Calculated properties

| Formula | Symmetry | System | expt. | Theory | Result |
|---|---|---|---|---|---|
| MgTiCl6 | No. 148 | - | - | HSE06 | formation energy -1.70 eV per atom |
| Li2SrGeSe4 | No. 121 | under 1 GPa pressure | - | PBEsol | strong-absorption onset (α = 10 μm⁻¹) 2.737 eV; R at 589 nm 25.24 %; refractive index at 589 nm 3.019; extinction coefficient at 589 nm 0.026; refractive index at 193 nm 1.989; extinction coefficient at 193 nm 2.039 |
| C2HgN2Se2 | P21/c | -1% uniaxial strain along [010] | - | r²SCAN+D3(BJ) | strain-induced change in total energy 0.083 meV atom⁻¹; uniaxial stress (tension positive) -0.128 GPa |
| scrutinyite-type stannic oxide | - | biaxially strained by -1.5% in the (100) plane | unstrained SnO2 (P42/mnm): electron mass 0.3 m_e (density-of-states) | PBEsol | electron effective mass m* 0.18 m0 |
| K3MoSe4 | No. 217 | constrained to the K3MoS4 lattice | - | PBEsol+DMFT | largest screened d-shell local moment in the paramagnetic phase 0.799 Bohr magnetons; highest instantaneous on-site magnetic moment of the d electrons 1.888 Bohr magnetons; quasiparticle mass enhancement 1/Z 1.567 |
| Cu5Ir | No. 123 | - | - | r2SCAN | volume 12.1 A^3/atom |
| AgNCO | No. 11 | under 1.5 GPa pressure | - | HSE06+D3 | calculated smallest direct gap 4.642 eV |
| AgScS2O8 | No. 12 | - | - | r2SCAN | formation energy -1.91 eV per atom |
| ZrRuCoAl | No. 216 | - | - | LDA | mean density of states in a window of roughly ±0.2 eV centred on EF 0.165 states/eV per atom; average electron speed at the Fermi level 3.593 10⁵ m/s |
| ScCuO3 | No. 167 | - | - | r²SCAN+SOC | mean density of states in a window of roughly ±0.2 eV centred on EF 0.238 states/eV per atom |
| C18H12 | C2/c | at 2 GPa | - | r²SCAN+D3(BJ) | harmonic average of the effective mass of holes over crystal directions 1.577 m0 |
| SrPdAs | No. 187 | - | - | PET-MAD-S 1.6 (machine-learned potential) | arithmetic mean of the Voigt and Reuss shear moduli 29.00 GPa; Young's modulus (Voigt–Reuss–Hill average) 76.24 GPa; elastic tensor component C11 131.0 GPa; elastic tensor component C12 82.75 GPa; elastic tensor component C13 34.88 GPa; elastic tensor component C33 84.91 GPa |
| beta-gallium monosulfide | - | - | volume 21.57 Å³/atom (diffraction) | r²SCAN+D3(BJ) | volume 21.4 A^3/atom |
| BaMgZn2 | R3m | - | - | LDA | mean density of states in a window of roughly ±0.2 eV centred on EF 0.741 states/eV per atom; average electron speed at the Fermi level 3.989 10⁵ m/s |
| Cs3Rb2CuBiSb | No. 160 | - | - | r2SCAN | volume 43.3 A^3/atom |
| ScZr4TiGe4 | No. 83 | constrained to the ScZr4TiSi4 lattice | - | PBEsol | elastic tensor component C33 227.4 GPa; elastic tensor component C44 121.4 GPa; Hill-averaged Poisson ratio 0.251; longitudinal sound velocity vl (polycrystalline) 6.247 km/s; vt (polycrystal) 3.602 km/s; Debye temperature derived from elastic moduli 456.4 K |